FeK4Te3O12 (R3m, #160) by r2SCAN => enthalpy of formation -1.46 eV/atom
AuNaSe2 (P4/mbm, #127) by HSEsol => enthalpy of formation -0.52 eV/atom
Be3Os2Fe (P63/mmc, #194) by PBE => enthalpy of formation -0.20 eV/atom
La2BaCl8 (C2/m, #12) by r2SCAN => enthalpy of formation -2.81 eV/atom
Co3CrTa2Sb3 (Imm2, #44) by PBE => enthalpy of formation -0.19 eV/atom
barium zirconium borate (C2/c, #15) by r2SCAN => enthalpy of formation -3.10 eV/atom
Ruddlesden-Popper strontium orthostannate (I4/mmm, #139) by HSEsol => enthalpy of formation -2.53 eV/atom
ScLi3O3 (Pm-3m, #221) by r2SCAN+rVV10 => enthalpy of formation -2.65 eV/atom
MnFeVO4 (P4122) by r2SCAN+U => enthalpy of formation -2.10 eV/atom
PtV3 (Pm-3m, #221), no spin by r2SCAN => enthalpy of formation -0.27 eV/atom
CuRb2P (Cmcm, #63) by r2SCAN => enthalpy of formation -0.39 eV/atom
rhodium oxyhydroxide (Fdd2, #43) by r2SCAN+D4 => enthalpy of formation -1.05 eV/atom
lithium manganese(III) oxide (Pmmn, #59) by r2SCAN+U+rVV10 => enthalpy of formation -2.17 eV/atom [expt.: formation enthalpy = -839.4 kJ/mol (powder, 300 K)]
BaTe2 (C2/c) by r2SCAN => enthalpy of formation -1.41 eV/atom
Ga6Ni2Fe4Gd (Immm, #71) by r2SCAN => enthalpy of formation -0.28 eV/atom
CdMgAs4 (F222, #22) by r2SCAN => enthalpy of formation -0.28 eV/atom
CdMnBr4 (R-3m) by r2SCAN+rVV10 => enthalpy of formation -1.13 eV/atom
BeNi6Si2 (P-62m, #189) by PBE => enthalpy of formation -0.45 eV/atom
Mg3GeS4 (Cmmm, #65) by r2SCAN+rVV10 => enthalpy of formation -1.28 eV/atom
Ni4CuO8 (C2/m, #12) by r2SCAN+U => enthalpy of formation -0.81 eV/atom
Ba2Ag2Te2S (R-3m, #166) by PBE => enthalpy of formation -1.15 eV/atom
Fe4Tl3F13 (I4/mmm, #139) by r2SCAN => enthalpy of formation -2.30 eV/atom
Sr2CuSe2O6Cl2 (P21/c, #14) by r2SCAN => enthalpy of formation -1.77 eV/atom
K2Mg(CO3)2 (P-3m1) by r2SCAN+rVV10 => enthalpy of formation -2.06 eV/atom